DFT-PBE run on O7 Sc1 Si2 Y1 in C2 finished: calculated band gap = 4.63 eV
DFT-PBE run on copper cobalt telluride (CuCo₅Te₈) in F4̄3m (remark: doubtful: it includes the strain energy of another functional's geometry) finished: heat of formation = -0.14 eV atom⁻¹
HSE06@PBE run on Bi4 Ge1 Te7 in P3̄m1, -0.5% equibiaxial strain in (0001) finished: calculated band gap = 0.69 eV [experiment: unstrained Bi4 Ge1 Te7 (P-3m1): band gap = 0.21 eV (powder, temperature dependence of resistivity in the intrinsic region)]
DFT-PBE run on Pb2SnTiO6 in P4mm finished: electron band mass = 0.46 m0
DFT-r2SCAN run on Al2 N1 P1 Sr4 in Amm2 finished: heat of formation = -0.48 eV atom⁻¹
PBE0 run on thallium lead iodide (TlPbI₃) in Pm3̄m finished: calculated band gap = 2.63 eV [experiment: TlPbI3 (Cmcm): band gap = 2.3 eV]
PET-OMat-S+D3(BJ) (machine-learned potential) run on W2Mo2S3Se5 in Cm finished: atomic volume = 18.9 Å³ per atom
DFT-PBEsol run on barium niobium titanium oxide (Ba₂NbTiO₆) in P4/mmm finished: atomic volume = 13.0 Å³ per atom
rigid-ion Morse (force field) run on CoZnO2 in Cm finished: bulk elastic modulus = 133 GPa
WC run on Co₅AuSn₂ intermetallic in Amm2 finished: DOS near EF (about ±0.2 eV) = 1.327 states/eV per atom, spin polarization near EF = -58.02 %, maximum spin magnetic moment on a single atom = 1.382 μB
MACE-MPA-0 (machine-learned potential) run on Ca2LaTaO6 in Pmm2, at 2 GPa finished: atomic volume = 16.8 Å³ per atom
GW (G0W0 from PBE) run on cubic perovskite SrTiO₃, uniaxial strain ε = +1% along [001] finished: calculated band gap = 3.15 eV [experiment: unstrained SrTiO3 (Pm-3m): band gap = 3.2 eV (298 K)]